Computed values

We ran r²SCAN on tetragonal MnFeCo3 (I4mm, tetragonal) and found that its largest local moment is 3.38 μB, its magnetic polarization J is 2.35 T, its modulus of the electron spin polarization P(E_F) is 40 % and its energy of the lowest non-ferromagnetic order relative to the ferromagnetic state is 117 meV per magnetic atom.
We ran r²SCAN on La4Cu3MoO12 (Im-3m) and found that its largest local moment is 0.45 μB, its magnetic polarization J is 0.00 T, its modulus of the electron spin polarization P(E_F) is 0.0 % and its energy of the lowest non-ferromagnetic order relative to the ferromagnetic state is -47 meV per magnetic atom.
We ran GGA-PBE on CrVO4-type vanadium(III) orthophosphate (Cmcm, orthorhombic) and found that its largest local moment is 1.46 μB, its magnetic polarization J is 0.00 T and its energy of the lowest non-ferromagnetic order relative to the ferromagnetic state is -46 meV per magnetic atom. In the lab, VPO4 (Cmcm) shows an ordered moment of 0.8 μB (for V, at 2 K, by neutron diffraction, on a powder).
We ran r2SCAN+U on tetragonal Sr5Co2Fe2O11 (I4/mmm, tetragonal) and found that its largest local moment is 3.71 μB, its magnetic polarization J is 0.00 T and its energy of the lowest non-ferromagnetic order relative to the ferromagnetic state is -263 meV per magnetic atom.
We ran r²SCAN on rhodochrosite (MnCO3) (R-3c) and found that its largest local moment is 4.26 μB, its magnetic polarization J is 0.00 T and its energy of the lowest non-ferromagnetic order relative to the ferromagnetic state is -20.4 meV per magnetic atom. Experiment gives it an ordered moment of 5 μB (calcite, for Mn).
When BaFe2O4 (P-31m) is calculated with r2SCAN+U, the largest local moment is 3.64 μB, the magnetic polarization J is 0.00 T and the energy of the lowest non-ferromagnetic order relative to the ferromagnetic state is -327 meV per magnetic atom. Experiment gives BaFe2O4 (Cmc21) an ordered moment of 4.58 μB (for Fe).
We ran r2SCAN+U on tetragonal SrCo2V2O8 (strontium cobalt vanadate) (I4_1cd, tetragonal) and found that its largest local moment is 2.58 μB, its magnetic polarization J is 0.00 T and its energy of the lowest non-ferromagnetic order relative to the ferromagnetic state is -14 meV per magnetic atom.
When ThCr2Si2-type LaCo2P2 (I4/mmm) is calculated with GGA-PBE, the largest local moment is 0.44 μB, the magnetic polarization J is 0.13 T, the modulus of the electron spin polarization P(E_F) is 36 % and the energy of the lowest non-ferromagnetic order relative to the ferromagnetic state is 0.0 meV per magnetic atom. Experiment gives it an ordered moment of 0.46 μB (single crystal, for Co, 2 K, spontaneous magnetisation per Co) and a saturation moment per atom of 0.16 μB.
We ran r2SCAN+rVV10 on ScU3Sb2Te3 (P63/mcm) and found that its largest local moment is 2.84 μB, its magnetic polarization J is 0.46 T, its modulus of the electron spin polarization P(E_F) is 78 % and its energy of the lowest non-ferromagnetic order relative to the ferromagnetic state is 13 meV per magnetic atom.
We ran GGA-PBE on CaGd2 (Fd-3m) and found that its largest local moment is 7.22 μB, its magnetic polarization J is 0.00 T, its modulus of the electron spin polarization P(E_F) is 0.0 % and its energy of the lowest non-ferromagnetic order relative to the ferromagnetic state is -42 meV per magnetic atom.
We ran r2SCAN+U on monoclinic La2NiRhO6 (P2_1/m, monoclinic) and found that its largest local moment is 1.64 μB, its magnetic polarization J is 0.00 T and its energy of the lowest non-ferromagnetic order relative to the ferromagnetic state is -24 meV per magnetic atom.
When Fe3PdB2 (Fmm2) is calculated with r²SCAN, the largest local moment is 2.69 μB, the magnetic polarization J is 1.47 T, the modulus of the electron spin polarization P(E_F) is 49 % and the energy of the lowest non-ferromagnetic order relative to the ferromagnetic state is 96 meV per magnetic atom.